Crystal & Symmetry & System & Theory & Remark & Result & expt. \\
\hline
C40 tungsten disilicide & - & (11-20)-plane biaxial strain: +1% & r2SCAN meta-GGA & without LO-TO splitting & highest zone-center phonon frequency 411 cm-1 & WSi2 (I4/mmm): highest zone-centre phonon 450 cm⁻¹ (film, Raman scattering) \\
Ba2BiTaS6 & Fm-3m & - & HSE06@PBE & - & calculated smallest direct gap 2.154 eV & - \\
Zn4S3Se & Pm, #6 & - & DFT (PBEsol) & - & hole mass (harmonic mean over directions) 0.368 m_e & - \\
TaMnB2 & Amm2, #38 & (010)-plane biaxial strain: -0.75% & DFT (PBEsol) & - & lattice constant a 3.003 Å; lattice constant b 3.175 Å; lattice constant c 8.081 Å; density 11.10 g/cm³; mean distance to the nearest neighbour 2.028 Å; shortest distance from B to its first shell of neighbours 1.785 Å & - \\